Q: What does MS2 give for Rh?
A: The V/N is 13.6 A^3/atom.
Experimentally, Rh (Fm-3m) has a volume of 13.75 Å³/atom (diffraction).

Q: What does SevenNet-l3i5 (machine-learned potential) give for L12 Pt3Pb in Pm-3m?
A: The incompressibility is 170 GPa.

Task: estimate the PET-OMat-S (machine-learned potential) result for cubic Ba-Pt-Bi compound BaPtBi in P2_13.
Answer: incompressibility 47 GPa

Q: What does DFT (r2SCAN) give for monoclinic MnNbSi2 (manganese niobium silicide) in P2_1?
A: The magnetization M is 0.53 μ_B/atom.